Simulation summary

formula & symmetry & system & method & remark & result & lab value \\
\hline
LaCeCu2Ge2 & P-6m2 & same cell size and shape as LaCeCu2Si2 & HSE12s & - & electronic DOS in a window of about ±0.4 eV centered on the Fermi energy 0.329 states/eV per atom; spin polarization near EF 8.19 %; maximum atom-resolved spin moment 0.993 Bohr magnetons & - \\
Ba2HfZrF12 & C222 & under biaxial strain of +1% in the (100) plane & HSE06 & - & calculated direct band gap 8.782 eV; energy difference ΔE with respect to the unstrained lattice 1.183 meV atom⁻¹; mean in-plane stress σ∥ (positive = tensile) 1.723 GPa & - \\
NaGaW2O8 & P-3m1 & - & PET-OMAD-S (machine-learned potential) & - & elastic modulus C44 18.41 GPa; νH 0.291; speed of sound (longitudinal, polycrystalline) 3.916 km/s; speed of sound (shear waves, polycrystal) 2.124 km/s; Debye characteristic temperature from elastic data 288.0 K & - \\
BaCo6Ni3As5 & P63/mmc & - & PBE & - & maximum atom-resolved spin moment 0.220 Bohr magnetons & - \\
Cs2PbHfSe4 & P2/m & - & r²SCANh & - & calculated direct band gap 1.493 eV & - \\
layered LiCrO2 & R-3m & under uniaxial strain of -0.8% in the [0001] direction & PBEsol & not the ground state & maximum atom-resolved spin moment 2.805 Bohr magnetons; energy difference ΔE with respect to the unstrained lattice 0.423 meV atom⁻¹; uniaxial tensile stress (negative in compression) -1.500 GPa & unstrained LiCrO2 (R-3m): ordered moment = 2.68 μB (for Cr, neutron diffraction) \\
MnPtNi2N & P4/mmm & collinear up-up-down state & LDA & - & net spin moment 0.23 μ_B/atom & - \\
PdTe2Br6 & P-1 & at 6 GPa & HSE06+D3(BJ) & - & calculated band gap 1.01 eV & - \\